Benchmark for BI3 (P63/m)

Volume
- calculated, rVV10: 37.22 Å³/atom
- calculated, r²SCAN+D4: 39.56 Å³/atom
- calculated, r²SCAN+D3(BJ): 39.11 Å³/atom
- calculated, r²SCAN+rVV10: 37.95 Å³/atom
- calculated, DFT-LDA: 33.71 Å³/atom
- calculated, rev-vdW-DF2: 37.73 Å³/atom
- calculated, PET-OMat-S+D3(BJ) (machine-learned potential): 37.91 Å³/atom
- calculated, vdW-DF-C09: 36.24 Å³/atom
- calculated, HSE06+D3: 36.33 Å³/atom
- calculated, r²SCAN: 42.51 Å³/atom
- lab: 38.48 Å³/atom (diffraction)
- lab: 38.96 Å³/atom (diffraction)

Density
- calculated, r²SCAN+D4: 4.09 g/cm³
- calculated, HSE06+D3: 3.719 g/cm³
- calculated, rev-vdW-DF2: 4.31 g/cm³
- calculated, r²SCAN: 3.82 g/cm³
- calculated, r²SCAN+rVV10: 4.28 g/cm³
- lab: 3.96 g/cm³ (298 K)

Lattice constant c
- calculated, HSE06+D3: 7.698 Å
- lab: 7.46 Å (hexagonal, powder, Debye-Scherrer X-ray diffraction)